Formula & Space group & Case & Method & Result & experiment \\
\hline
rock-salt CaS & Fm-3m & -0.8% biaxial strain in the (111) plane & LDA (VWN) & calculated energy band gap 2.02 eV & unstrained CaS (Fm-3m): band gap 4.4 eV (indirect) \\
rocksalt silver(I) chloride & - & at 6 GPa & DFT (LDA) & V/N 17.9 Å3/atom & AgCl (Fm-3m) at ambient pressure: volume 21.33 Å³/atom (diffraction) \\
face-centered cubic potassium metal & - & - & RPBE & V/N 67.0 Å3/atom & K (Im-3m): volume 75.62 Å³/atom (diffraction) \\
tetragonal Al$_{2}$CuIr & P4/mmm, no. 123 & - & DFT-PBEsol & incompressibility 187 GPa & - \\